Calculated properties

Compound, Space group, Case, Method, Remark, Result, experiment
ZrCu2As2, P-3m1, -, HSE06, -, lowest zone-center optical phonon frequency (negative if imaginary) 85.92 cm-1, -
In2AlBAs4, Amm2, at 4 GPa, r²SCAN, -, lowest zone-center optical phonon frequency (negative if imaginary) 42.92 cm-1, -
FePtNi, I4mm, -, PBEsol, -, lowest zone-center optical phonon frequency (negative if imaginary) 133.8 cm-1, -
BaNiO2, Cmcm, -, LDA, -, lowest zone-center optical phonon frequency (negative if imaginary) 55.63 cm-1, -
M-TaYO4, C2/c, "+3% strain along [100], no Poisson relaxation", HSE06, -, lowest zone-center optical phonon frequency (negative if imaginary) 101.8 cm-1, -
Ni2HfSi2, I4/mmm, external pressure of 15 GPa, r²SCAN, -, lowest zone-center optical phonon frequency (negative if imaginary) 163.2 cm-1, -
SrBr3, P-1, -, r²SCAN, -, lowest zone-center optical phonon frequency (negative if imaginary) 42.37 cm-1; average high-frequency dielectric constant 3.941; directionally averaged long-wavelength refractive index 1.985, -
BiY2O2, I4/mmm, under uniaxial strain of +3% in the [100] direction, PBEsol, -, lowest zone-center optical phonon frequency (negative if imaginary) 59.39 cm-1, -
CsClF6, R-3, under biaxial strain of -0.8% in the (0001) plane, r²SCAN, doubtful: two programs disagree under PBEsol, lowest zone-center optical phonon frequency (negative if imaginary) 69.24 cm-1, -
WZnSrO5, C2/c, -, PBEsol, -, lowest zone-center optical phonon frequency (negative if imaginary) -117.5 cm-1; average high-frequency dielectric constant 4.861; directionally averaged long-wavelength refractive index 2.205, -
TiSiO4, I41/a, -, r²SCAN, -, lowest zone-center optical phonon frequency (negative if imaginary) 223.3 cm-1, -
BiCdMgK3O6, C2, -, HSE06, -, lowest zone-center optical phonon frequency (negative if imaginary) 93.50 cm-1, -
Ge3Ga3Sb3SeS2, P31m, under uniaxial strain of +1% in the [11-20] direction, MACE-MPA-0+D3(BJ) (machine-learned potential), -, lowest zone-center optical phonon frequency (negative if imaginary) 32.52 cm-1, -
Ag2ScNaCl6, R3, under biaxial strain of -0.75% in the (0001) plane, PBEsol, -, lowest zone-center optical phonon frequency (negative if imaginary) 38.03 cm-1; average high-frequency dielectric constant 3.909; directionally averaged long-wavelength refractive index 1.977; refractive index difference ne − no -0.024, -
In2Ga3P4Sb, R3m, +0.8% biaxial strain in the (0001) plane, PBEsol, -, lowest zone-center optical phonon frequency (negative if imaginary) 37.35 cm-1, -
RuTa2N, P-6m2, -, HSEsol, -, lowest zone-center optical phonon frequency (negative if imaginary) -149.3 cm-1, -
1T-NbSe2, -, under +5.4% shear between [11-20] and [0001], r2SCAN+D3(BJ), -, lowest zone-center optical phonon frequency (negative if imaginary) 151.6 cm-1, -
ScAlN2, P3m1, -2.25% uniaxial strain along [11-20], r²SCAN, -, lowest zone-center optical phonon frequency (negative if imaginary) 199.6 cm-1; directionally averaged lattice thermal conductivity κL at room temperature 74.50 W m-1 K-1; phonon thermal conductivity perpendicular to the c-axis at room temperature 83.19 W m-1 K-1; κL along the c axis at room temperature 57.10 W m-1 K-1; directionally averaged lattice thermal conductivity at room temperature without isotope scattering 74.53 W m-1 K-1, -
CoGeN2, P63/mmc, -, HSE06, -, lowest zone-center optical phonon frequency (negative if imaginary) 77.72 cm-1, -
Cd2SeTe, I-42d, external pressure of 1.5 GPa, bond-order (force field), -, lowest zone-center optical phonon frequency (negative if imaginary) 70.64 cm-1, -
ScRbO2, P63/mmc, external pressure of 4.5 GPa, PET-OMAD-S (machine-learned potential), -, lowest zone-center optical phonon frequency (negative if imaginary) 75.02 cm-1, -
Be2Cd2S3Se, Amm2, -, r²SCAN, -, lowest zone-center optical phonon frequency (negative if imaginary) 48.48 cm-1; average high-frequency dielectric constant 5.555; directionally averaged long-wavelength refractive index 2.357, -
Ga2AgLa, R-3m, -, vdW-DF2, -, lowest zone-center optical phonon frequency (negative if imaginary) 37.90 cm-1, -
Au5Mn, P-62m, external pressure of 6 GPa, PBEsol, -, lowest zone-center optical phonon frequency (negative if imaginary) 58.89 cm-1, -
Pd4Ag3, I4/mmm, -, PBEsol, -, lowest zone-center optical phonon frequency (negative if imaginary) 54.31 cm-1, -
ZnHg3Se4, I-42m, -, GAM, -, lowest zone-center optical phonon frequency (negative if imaginary) 24.49 cm-1, -
IrV4, C2/m, -, PBEsol, -, lowest zone-center optical phonon frequency (negative if imaginary) 141.5 cm-1, -
Mg3Ba3AsN2H3, R3, -, HSE06, -, lowest zone-center optical phonon frequency (negative if imaginary) 50.56 cm-1, -
stannite SnZnCu2S4, -, -, r²SCAN, -, lowest zone-center optical phonon frequency (negative if imaginary) 75.18 cm-1; directionally averaged lattice thermal conductivity κL at room temperature 9.820 W m-1 K-1; phonon thermal conductivity perpendicular to the c-axis at room temperature 10.14 W m-1 K-1; κL along the c axis at room temperature 9.184 W m-1 K-1; directionally averaged lattice thermal conductivity at room temperature without isotope scattering 9.945 W m-1 K-1, "thermal conductivity = 3 W/(m K) (300 K, measured total conductivity of a poor electrical conductor)"
Ga2O3, Pbcn, "(010)-plane biaxial strain: +1%, cell clamped out of plane", r²SCAN, -, lowest zone-center optical phonon frequency (negative if imaginary) 134.0 cm-1, -
SnCaAs2O8, C2/m, -, MACE-MPA-0 (machine-learned potential), -, lowest zone-center optical phonon frequency (negative if imaginary) 69.46 cm-1, -
ZnRh5, P4/mmm, under biaxial strain of +2.4% in the (001) plane, r²SCAN, -, lowest zone-center optical phonon frequency (negative if imaginary) 93.06 cm-1, -